First-principles data

| compound | symmetry | case | theory | remark | result | lab value |
|---|---|---|---|---|---|---|
| ordered La2S0.5Se2.5 | Immm, no. 71 | - | GGA-PBEsol | without LO-TO splitting | highest Γ-point phonon frequency 228 1/cm | - |
| PtCo4Ir | P-3m1, no. 164 | - | GGA-PBEsol | - | density of states N(E) averaged over approximately E_F ± 0.2 eV 1.083 states/eV per atom; spin polarization near the Fermi level -35.34 %; G_VRH 132.9 GPa; Young's modulus (Voigt–Reuss–Hill average) 340.3 GPa; elastic constant C11 496.5 GPa; elastic constant C12 177.8 GPa | - |
| Zr3HfCN3 | Pm-3m, no. 221 | neutral N antisite on the C site (NC), 32-atom cell | WC | - | density of states N(E) averaged over approximately E_F ± 0.4 eV 0.312 states/eV per atom | - |
| PbBaO2 | Pmc21, no. 26 | - | SevenNet-l3i5+D3(BJ) (machine-learned potential) | - | V/N 20.2 Å³/atom | - |
| Sn4PtRh3Ca2 | P-4m2, no. 115 | neutral Rh vacancy (VRh) (5-fold site), 30-atom cell, from the pure elements | r²SCAN | - | energy of formation 1.07 eV | - |
| Mo3V4 | R-3m, no. 166 | neutral vanadium vacancy (Vac_V) (site 2 of 2), 28-atom cell | HSE | - | density of states N(E) averaged over approximately E_F ± 0.4 eV 0.782 states/eV per atom | - |
| GaAuTe3 | P-1, no. 2 | (110) face, 13.3 Å film | LDA | doubtful | work function Φ 5.30 eV | - |
| Sr2GeSe4 | Ama2, no. 40 | - | HISS | - | calculated largest energy gap near the Fermi level 3.162 eV; calculated energy separation between the highest filled and lowest empty states 3.162 eV | band gap 2.0 eV (optical) |
| Ba2MgGa3Al4 | P-4m2 | - | GGA-PBEsol | - | density of states N(E) averaged over approximately E_F ± 0.4 eV 0.291 states/eV per atom | - |
| CuPtTe4 | P2/m, no. 10 | neutral Cu vacancy (VCu), 48-atom cell, from the pure elements | r2SCAN+SOC | doubtful: it includes the strain energy of another functional's geometry | energy of formation 0.68 eV | - |
| AlPd6La2 | - | (10-10) slab, about 10 Å thick (on the ordered crystal's own axes), with Lu for the outermost La | GGA-PBEsol | - | work function Φ 3.87 eV | - |
| Nb6VPd | I4/mmm | (100) surface, 11.4 Å film | r2SCAN+SOC | - | work function Φ 4.37 eV | - |
| Ta2AgF12 | P-1 | sheet, 2 layers | rVV10 | - | cleavage energy 0.25 J m⁻² | - |
| NiTaB | Cmcm, no. 63 | (001) face, 7.6 Å film | SG4 | - | E_surf 3.55 J m⁻² | - |
| Ga2ZrMg | P4/mmm, no. 123 | neutral Ga vacancy (VGa), 32-atom cell, from the pure elements | HSE | doubtful: it includes the strain energy of another functional's geometry | energy of formation 1.63 eV | - |
| TaIrZn2 | I-4m2 | neutral Ir-on-Zn antisite (site 2 of 2), 32-atom cell, from the pure elements | GGA-PBEsol | - | energy of formation -0.41 eV | - |
| MgRbBO3 | P213, no. 198 | neutral Rb vacancy (VRb), 24-atom cell | r²SCAN | - | net magnetic moment of the simulation cell (spin only) 1 Bohr magnetons; largest on-site spin moment 0.105 Bohr magnetons | - |
| TiWO4 | - | (110) slab, about 7 Å thick ({100} on the underlying tetragonal axes), with Te for the outermost O | optPBE-vdW | - | work function Φ 4.71 eV | - |
| Cs4ZnAs2 | R-3m | (11-20) surface, 12.3 Å film | r2SCAN+SOC | doubtful: it includes the strain energy of another functional's geometry | E_surf 0.23 J m⁻² | - |
| B20 PtAl | P213 | Co substituting for Pt, 1 in 32 | r²SCAN | - | lattice parameter a 4.871 Å; doped-site bond distance d_avg, averaged over the 7 nearest neighbours 2.549 Å; per-atom volume change ΔV/V_0 -0.497 % | - |
| Pt8Co | I4/mmm, no. 139 | (100) face, 8.2 Å film | r²SCAN | - | E_surf 2.25 J m⁻² | - |
| MoNb2HfC4 | C2/m, no. 12 | - | r²SCAN | - | minimum nearest-neighbour distance 2.196 Å | - |
| ordered Ba0.25Sr0.5Ca0.25Se | P2/m, no. 10 | neutral Ca antisite on the Sr site (CaSr) (site 1 of 2), 32-atom cell, from the pure elements | PET-OMat-S (machine-learned potential) | - | energy of formation 0.32 eV | - |
| Ni13Ti3 | P-6m2, no. 187 | - | PET-OMat-S (machine-learned potential) | - | G_VRH 82.68 GPa; Young's modulus (Voigt–Reuss–Hill average) 217.2 GPa; elastic constant C11 312.5 GPa; elastic constant C12 147.2 GPa; elastic constant C13 120.9 GPa; elastic constant C33 348.2 GPa | - |